With DFT (PBEsol), we obtain for GaSiGe2C3N (Pm, no. 6) an average volume per atom of 11 Å^3/atom.
Calculations on Zr2AgAl2 (P4/mbm, no. 127) with DFT (PBEsol) yield an average volume per atom of 19 Å^3/atom.
Calculations on Ba3Cu6SiGe2 (C2/m, no. 12) with r2SCAN meta-GGA yield an average volume per atom of 22 Å^3/atom.
With DFT (PBEsol), we obtain for ordered W0.5Mo0.5 (Cmme, no. 67) an average volume per atom of 16 Å^3/atom.
With DFT-LDA, we obtain for WSnF5 (C2/c, no. 15) an average volume per atom of 14 Å^3/atom.
Calculations on Hf2IrPd (Cmcm, no. 63) with DFT (PBEsol) yield an average volume per atom of 18 Å^3/atom.
Calculations on lanthanum monogermanide (LaGe) (Cmcm, no. 63) with r2SCAN meta-GGA yield an average volume per atom of 27 Å^3/atom. As measured, it has a volume of 26.46 Å³/atom (diffraction).
Calculations on CaYRh2 (P4/mmm, no. 123) with r²SCAN+D3(BJ)-ATM yield an average volume per atom of 20 Å^3/atom.